Simulation summary

Crystal  Space group  System  Functional  Remark  Computed energy band gap [eV]  experiment
MnRu3  Pmmn, no. 59  +2.4% equibiaxial strain in (001), other strain components zero  DFT (PBEsol)  -  0.00  -
Bi3InSe6  R-3m, no. 166  R-3m ordering, 0% unlike pairs  rev-vdW-DF2  doubtful: the cell's symmetry or starting geometry may have kept it from a lower structure  0.00  Bi1.5In0.5Se3 (alloy, R-3m): band gap 0.6 eV (film, optical)
C20H8N2S4  P2_1/c, no. 14  -  DD-RSH-CAM  -  3.63  -
Co3P  I-4  -  HSE06 hybrid DFT  -  0.00  -
Ba2UCdO6  Fm-3m  -  CAM-B3LYP  -  7.12  -
Ru3RhPt2  P3m1, no. 156  -  PBEsol+DMFT  -  0.00  -
MgSc2SnO6  R3, no. 146  -  GW (G0W0@r²SCAN)  -  5.90  -
Mg2SnSiAs4  I-4, no. 82  +2% (100) biaxial strain  r2SCAN meta-GGA  -  1.37  -
SnCd3SeTe3  Amm2  +4.5% shear strain between [100] and [010]  DFT (PBEsol)  -  0.00  -
LuGaB2O6  R-3  +3% biaxial strain in the (0001) plane  PBEsol+D3(BJ)  -  4.46  -
rock salt ZnO  -  uniaxial strain ε = -0.5% along [111]  DFT (PBEsol)  -  0.88  unstrained ZnO (phase not stated): band gap 3.2 eV (probably optical gap)
Al3N2As  I-4m2  +1.5% biaxial strain in the (001) plane  r²SCAN+D4  -  0.22  -
Mg3Y3Hg3TlIn2  Imm2  +2.25% shear strain between [010] and [001]  DFT (PBEsol)  -  0.00  -
Nb2TaMo6  C2/m, no. 12  uniaxial strain ε = -3% along [100]  AM05  -  0.00  -
PtPdZnGa  P4mm, no. 99  at the lattice parameters of PtPdAgGa  DFT (PBEsol)  -  0.00  -
HfPdAgAl  P4_2/mmc, no. 131  -  HSE06 hybrid DFT  -  0.00  -
TiSiGe  Amm2, no. 38  -1.5% (010) biaxial strain  HISS  -  0.00  -
Ru3RhCo6  P3m1, no. 156  uniaxial strain ε = +1.5% along [1-100]  HSEsol  -  0.00  -
Sr4Sn3O10  I4/mmm, no. 139  -  r2SCAN meta-GGA  -  2.62  -
Pb3SnTi2O9  P4/mmm, no. 123  at a pressure of 1.5 GPa  HSE06 hybrid DFT  -  2.89  -
InGa4AlP6  Pmm2, no. 25  uniaxial strain ε = +2% along [001]  HSE06 hybrid DFT  -  2.15  -
Sc8Ru6CoRh  Cmmm  +1.5% uniaxial strain along [010]  DFT (PBEsol)  -  0.00  -
InFeGaF6  C2, no. 5  ++−− spin pattern  HSE06 hybrid DFT  -  3.56  -
ZnAuSb  P6_3mc, no. 186  -1.5% (0001) biaxial strain  HSE06 hybrid DFT  -  0.00  -
Ag2Si3  P-3m1, no. 164  at the lattice parameters of Pt2Si3  MGGAC  -  0.00  -
ordered Zr0.75Ti0.25S2  Cmmm, no. 65  -  DFT (PBEsol)  doubtful: the gap is so narrow that the bands may be crossed or inverted  0.11  -
Mg2ZnAs2  Ibam, no. 72  uniaxial strain ε = +1.5% along [001]  TM  -  0.00  -
Gd2BiO2  I4/mmm, no. 139  +2% equibiaxial strain in (001), other strain components zero  r2SCAN meta-GGA  -  0.00  -
chalcopyrite BeCN2  -  -  HSE03  -  4.93  -
ordered Si0.5Ge2.5N4  Pm, no. 6  sheared by +1.8% between the [001] and [010] axes  M06-2X  -  7.50  -
ordered Cd0.75Hg0.25Se  Pmm2, no. 25  -  DFT-LDA  -  0.00  -
Cr7Sn  I4/mmm, no. 139  -  DFT (PBEsol)  doubtful  0.00  -